Computed values

ordered In0.25Ga0.75S [P3m1], neutral O in an interstitial position (O_i), relative to the pure elements, supercell of 32 atoms
functional: SevenNet-l3i5 (machine-learned potential)
remark: doubtful: it includes the strain energy of another functional's geometry
formation energy E_f: -1.81 eV

(010)-oriented FeMo surface [Cmme], slab thickness = 8.3 Å
functional: EAM (force field)
surface energy σ: 1.71 J m⁻²

calcite-type GaBO3, neutral Ga vacancy (V_Ga), 40-site supercell
functional: DFT (PBEsol)
net spin magnetisation per cell: 3.001 μB
largest atomic spin magnetic moment: 0.257 μB

ScGaAl2O6 [R3], neutral Al-on-Ga antisite, 40-atom cell
functional: TPSS
computed max. energy gap near E_F: 4.977 eV
computed energy gap between occupied and unoccupied states: 4.977 eV

Lu4Pt2CoNiSb4 [R3m]
functional: DFT (PBEsol)
density: 11.18 g/cm³
mean nearest-neighbour distance: 2.681 Å
unit-cell parameter a: 4.462 Å
c: 43.80 Å
mean interatomic distance between nickel and its 8 nearest neighbouring atoms: 2.705 Å
mean interatomic distance between cobalt and its 8 nearest neighbouring atoms: 2.682 Å

(100)-oriented t-HfO2 surface, slab thickness = 3.5 Å
functional: HSE06@PBE
electron affinity χ: 1.52 eV
experiment: HfO2 (phase not stated): electron affinity = 2.5 eV

CsKAg2TiTe4 [Pma2]
functional: SCAN
electron band mass: 1.03 mₑ

(11-20)-oriented ordered W0.5Mo0.5N surface [P3m1], slab thickness = 7.3 Å
functional: DFT (LDA)
remark: doubtful: it includes the strain energy of another functional's geometry
surface energy σ: 1.90 J m⁻²

LaBiFe2O6 [R3]
functional: DFT (r2SCAN)
largest atomic spin magnetic moment: 3.958 μB

Bi3SbTe6, 2D sheet
functional: hybrid DFT (HSE06)
computed max. energy gap near E_F: 1.221 eV
computed energy gap between occupied and unoccupied states: 1.221 eV

In3P2As [P3m1], neutral In-on-P antisite defect (In_P) (site 2 of 2), relative to the pure elements, supercell of 24 atoms
functional: DFT (LDA)
remark: doubtful
formation energy E_f: 1.99 eV

ilmenite-type TiZnO3 [R-3]
functional: DFT (r2SCAN)
formation energy: -2.66 eV/atom
experiment: formation enthalpy = -309.1 kcal/mol (298 K)

ordered PbS0.5Se0.5 [R-3m], +1.5% biaxial epitaxial strain on (0001), i.e. {111} referred to the cubic parent cell
functional: PW91
computed max. energy gap near E_F: 0.202 eV
computed energy gap between occupied and unoccupied states: 0.202 eV
experiment: unstrained PbS0.5Se0.5 (alloy, Fm-3m): band gap = 0.33 eV (300 K)

AlVC2 [P63mc], (11-20) surface, 6.6 Å film
functional: DFT (PBEsol)
surface energy σ: 2.17 J m⁻²

(0001)-oriented beta-Sn3N4 surface, slab thickness = 8.7 Å
functional: PBE+D3
remark: doubtful: it includes the strain energy of another functional's geometry
surface energy σ: 1.70 J m⁻²

(10-10)-oriented L1₁-ordered CuPt surface, slab thickness = 3.9 Å
functional: DFT (PBE)
surface energy σ: 1.73 J m⁻²

GeSb2Te4 [R3m], sheet, 1 layer
functional: r2SCAN+rVV10
remark: doubtful
IP: 4.70 eV

AlH3 [R-3c], (11-20) surface, 6.6 Å film
functional: hybrid DFT (HSE06)
computed bandgap: 3.36 eV
experiment: bulk AlH3 (R-3c): optical gap = 3.72 eV (powder, UV-vis diffuse reflectance absorption edge)

SbNbS4 [P-6m2], Mo replacing Nb (Mo_Nb), substituted fraction x = 1/4
functional: DFT (PBE)
density of states N(E) averaged over approximately E_F ± 0.4 eV: 0.488 states/eV per atom

(110)-oriented VTi3ZrN5 surface [I4mm], slab thickness = 4.3 Å
functional: DFT (PBE)
surface energy σ: 1.18 J m⁻²

ordered In0.25Ga0.75Sb [Pmm2]
functional: PBE+D3(BJ)
remark: doubtful: it includes the strain energy of another functional's geometry
formation energy: -0.08 eV/atom

(0001)-oriented β-Si3N4 surface, slab thickness = 5.9 Å
functional: WC
electron affinity χ: 3.98 eV
experiment: Si3N4 (amorphous): electron affinity = 2.1 eV

CsCl-type OsTi, Au replacing Os (Au_Os), substituted fraction x = 1/16
functional: DFT (PBE)
density of states N(E) averaged over approximately E_F ± 0.4 eV: 0.347 states/eV per atom

SnSSe [C2/m], 2D sheet, 1L nanosheet
functional: PBE+D3(BJ)
cleavage energy E_cl: 0.34 J m⁻²